{"compound": "S4SnTe", "space_group": "C2/m, monoclinic", "system": "2D slab, thickness of 2 layers", "method": "HSE12", "computed smallest direct gap [eV]": 1.769}
{"compound": "BaAgSF", "space_group": "P4/nmm", "system": "(100) surface, 12.6 Å film", "method": "HSE06", "computed smallest direct gap [eV]": 2.373}
{"compound": "AlBaF6Li(11-20) surface", "space_group": "P312, trigonal", "system": "5.1 Å thick", "method": "r2SCAN", "computed smallest direct gap [eV]": 7.188}
{"compound": "Br3CsZn", "space_group": "C2/m, monoclinic", "method": "HSE06", "computed smallest direct gap [eV]": 5.063}
{"compound": "BaN2Zr", "space_group": "P4/nmm, tetragonal", "method": "GW (G0W0 from r2SCAN)", "computed smallest direct gap [eV]": 2.029, "measured": "smallest direct gap 1.99 eV (298 K, diffuse reflectance)"}
{"compound": "In2Sb4Te9", "space_group": "Cm, monoclinic", "system": "2D slab, 1-layer slab", "method": "r2SCAN+D4", "computed smallest direct gap [eV]": 0.760}
{"compound": "Rb3Li2I5", "space_group": "Immm", "method": "HSE06", "computed smallest direct gap [eV]": 4.445}
{"compound": "Cu2MoSe4", "space_group": "P-42m, tetragonal", "system": "2D slab, 1-layer slab", "method": "HSEsol", "computed smallest direct gap [eV]": 2.114}
{"compound": "BaMgAsF", "system": "(100) film, about 11 Å thick (on the ordered crystal's own axes), with Sb for the outermost As", "method": "HSE06", "computed smallest direct gap [eV]": 1.262}
{"compound": "strontium orthogermanate", "space_group": "Fddd, orthorhombic", "method": "HSE06", "computed smallest direct gap [eV]": 5.352}
{"compound": "magnesium carbodiimide(110) surface", "space_group": "I-42d, tetragonal", "system": "12.6 Å thick", "method": "HSE06", "remark": "doubtful: the cells may differ in a second way, such as a distortion that only some of them made, so their differences needn't come from the stated change", "computed smallest direct gap [eV]": 5.384}
{"compound": "AlAs2B", "space_group": "P-4m2, tetragonal", "method": "HSE06", "computed smallest direct gap [eV]": 1.299}
{"compound": "Ca2O3Sr(10-10) surface", "space_group": "P-3m1, trigonal", "system": "12.0 Å thick", "method": "LDA", "computed smallest direct gap [eV]": 0.734}
{"compound": "Ga2SSeTe", "space_group": "Cm, monoclinic", "method": "HSE06", "computed smallest direct gap [eV]": 1.613, "hole mass (harmonic mean over directions) [m_e]": 0.637}
{"compound": "InAl2P2As", "space_group": "Cm", "system": "(010) surface, 8.0 Å film", "method": "HSE06", "computed smallest direct gap [eV]": 2.352}
{"compound": "ordered WSe0.5Te1.5", "space_group": "Cm, monoclinic", "system": "2D slab, thickness of 3 layers", "method": "HSEsol", "computed smallest direct gap [eV]": 1.063}
{"compound": "ordered Hg0.5Zn0.5Te(100) surface", "space_group": "Pmn21, orthorhombic", "system": "4.4 Å thick", "method": "HISS+SOC", "computed smallest direct gap [eV]": 2.601}
{"compound": "AsSbSnZn(010) surface", "space_group": "Cc, monoclinic", "system": "4.3 Å thick", "method": "HISS+SOC", "computed smallest direct gap [eV]": 1.513}
{"compound": "RbLiGeF6", "space_group": "P312", "system": "(11-20) surface, 5.2 Å film", "method": "LDA", "computed smallest direct gap [eV]": 5.979}
{"compound": "La2NSeF", "space_group": "C2/m", "method": "HSE06", "computed smallest direct gap [eV]": 3.267}
{"compound": "AgCs2I6La(10-10) surface", "space_group": "P-3m1, trigonal", "system": "7.2 Å thick", "method": "HSE06", "computed smallest direct gap [eV]": 3.816}
{"compound": "GaN2Y(11-20) surface", "space_group": "P3m1, trigonal", "system": "7.0 Å thick", "method": "TM", "computed smallest direct gap [eV]": 1.457}
{"compound": "F3Sn(001) surface", "space_group": "Fm-3m, cubic", "system": "8.7 Å thick", "method": "HSE06", "computed smallest direct gap [eV]": 5.428}
{"compound": "BiFS", "space_group": "Pnma, orthorhombic", "method": "r2SCAN+D3(BJ)", "computed smallest direct gap [eV]": 2.297}